First-principles data

crystal  space group  system  functional  remark  volume [Å³ per atom]  experimental value
HgMnSSe  No. 160  -  AM05  doubtful: it relaxed to a cell whose proportions differ from the given one's by over 8%  19  -
BaSnSO6  No. 216  -  LDA  -  12  -
SiC  P63/mmc  -  PBE  -  8  SiC (24-layer polytype, R3m): volume = 10.37 Å³/atom (diffraction)
CoCuAl2  No. 10  -  PBE  -  13  -
Na4LiF5  No. 139  +1% biaxial strain in the (001) plane  PET-MAD-S 1.6 (machine-learned potential)  -  12  -
Pt  Fm-3m  -  PBE  -  16  volume = 15.09 Å³/atom (diffraction)
open-framework Si (Si24)  Cmcm  -  LDA  -  21  Si (Fd-3m): volume = 20.02 Å³/atom (300 K, diffraction)
PbGa  No. 119  -  PBE  -  27  -